Relaxed structures from a DFT study of InGaZnO4 (R3m) with Br on 2.78% of the O sites (1.4×10²¹ cm⁻³); crystal with Ga and Zn in separate layers, periodic array of neutral dopants, site beside 1 Ga and 3 Zn, at the undoped r2SCAN lattice

They can include metastable forms, forms that only their symmetry keeps from distorting, and reference structures, such as a clean host or a free molecule. Many lattices were held, and may come from another functional.

A doped cell (1 Br, 9 Ga, 9 In, 35 O and 9 Zn atoms), relaxed in r2SCAN on the undoped crystal's lattice:
63
Lattice="-4.966 8.6013 0 9.932 0 0 4.966 -0.9557 -8.5883" pbc="T T T"
Zn 9.932 1.905 -8.561
O 8.268 0.94 -8.054
O 11.596 0.94 -8.054
O 4.966 0.965 -8.092
O 3.253 3.81 -7.967
O 6.679 3.81 -7.967
O 9.932 3.864 -8.048
Zn 4.966 4.813 -8.031
O 1.664 6.67 -8.049
O 8.268 6.67 -8.049
O 4.966 6.773 -7.937
Ga 4.966 0.978 -6.134
Ga 8.277 0.95 -6.065
Ga 11.587 0.95 -6.065
O 3.301 1.878 -6.117
O 6.631 1.878 -6.117
O 9.932 1.908 -6.131
Ga 9.932 3.816 -6.105
Ga 1.662 6.692 -6.105
Ga 8.27 6.692 -6.105
O 0 7.664 -6.06
Ga 3.288 3.769 -6.04
Ga 6.644 3.769 -6.04
O 1.659 4.772 -5.967
O 4.966 4.793 -6.045
O 8.273 4.772 -5.967
Ga 4.966 6.759 -5.978
O 3.293 7.657 -6.04
O 6.639 7.657 -6.04
O 4.966 1.089 -4.17
O 1.652 0.975 -4.103
O 8.28 0.975 -4.103
O 3.426 3.749 -4.137
O 6.506 3.749 -4.137
O 0 3.796 -4.138
O -1.646 6.7 -4.139
O 1.646 6.7 -4.139
O 4.966 6.687 -4.071
In 1.777 4.704 -3.319
In 8.155 4.704 -3.319
In 0 7.809 -3.311
In 3.31 1.905 -2.981
In 6.622 1.905 -2.981
In 9.932 1.91 -3.007
In 4.966 4.776 -2.966
In 3.304 7.659 -3.033
In 6.628 7.659 -3.033
O 3.347 -0.013 -2.013
O 6.585 -0.013 -2.013
O 9.932 -0.007 -1.972
O 1.669 2.912 -2.016
O 8.263 2.912 -2.016
O 3.276 5.714 -2.03
O 6.656 5.714 -2.03
O 4.966 2.867 -1.936
Br 0 5.737 -1.714
Zn 3.299 5.728 -0.072
Zn 6.633 5.728 -0.072
Zn 3.326 0.003 -0.041
Zn 6.606 0.003 -0.041
Zn 1.674 2.876 -0.046
Zn 8.258 2.876 -0.046
Zn 4.966 8.597 -0.019

A doped cell (1 Br, 9 Ga, 9 In, 35 O and 9 Zn atoms), relaxed in r2SCAN on the undoped crystal's lattice:
63
Lattice="-4.966 8.6013 0 9.932 0 0 4.966 -0.9557 -8.5883" pbc="T T T"
Zn 8.279 -0.94 -8.585
Br 8.28 6.691 -8.363
O 3.313 3.833 -8.056
O 4.998 1.002 -8.02
O 8.28 0.975 -8.035
O 11.559 1.002 -8.02
O 6.601 3.783 -8.023
O 9.957 3.783 -8.023
O 1.695 6.687 -8.021
O 4.932 6.687 -8.021
Ga 8.279 0.962 -6.057
O 3.313 1.905 -6.147
Ga 3.313 3.819 -6.089
Ga 6.635 3.83 -6.051
Ga 9.924 3.83 -6.051
O 1.648 4.783 -6.094
O 4.979 4.783 -6.092
O 8.279 4.809 -6.082
O 3.313 7.652 -6.084
Ga 4.964 0.955 -6.048
Ga 11.595 0.955 -6.048
O 6.625 1.916 -6.039
O 9.934 1.916 -6.037
Ga 1.652 6.696 -6.049
Ga 4.974 6.695 -6.049
O -0.027 7.631 -6.047
O 6.654 7.631 -6.047
Ga 8.279 6.681 -5.827
O 3.313 3.795 -4.153
O 8.279 0.945 -4.114
O 1.692 0.955 -4.119
O 4.936 0.956 -4.119
O -0.033 3.854 -4.107
O 6.66 3.853 -4.107
O 1.654 6.701 -4.112
O 4.973 6.701 -4.111
O -1.652 6.661 -3.977
In 6.622 1.932 -3.113
In 9.937 1.932 -3.114
In 1.648 4.769 -3.106
In 4.979 4.769 -3.107
In 3.313 7.647 -3.055
In 3.314 1.916 -3.032
In 0.004 7.651 -3.026
In 6.623 7.651 -3.025
In 8.28 4.759 -2.905
O 6.585 0.049 -2.055
O 9.974 0.05 -2.055
O 3.314 5.668 -2.074
O 3.314 0.014 -1.954
O 8.28 2.826 -1.965
O 1.651 2.874 -1.999
O 4.975 2.874 -1.999
O 0.042 5.739 -1.958
O 6.585 5.738 -1.958
Zn 0.41 0.245 -0.184
Zn 6.218 0.244 -0.183
Zn 3.313 5.26 -0.199
Zn -1.653 2.868 0
Zn 1.664 2.869 -0.044
Zn 4.963 2.869 -0.044
Zn 0.007 5.733 -0.004
Zn 6.619 5.733 -0.004
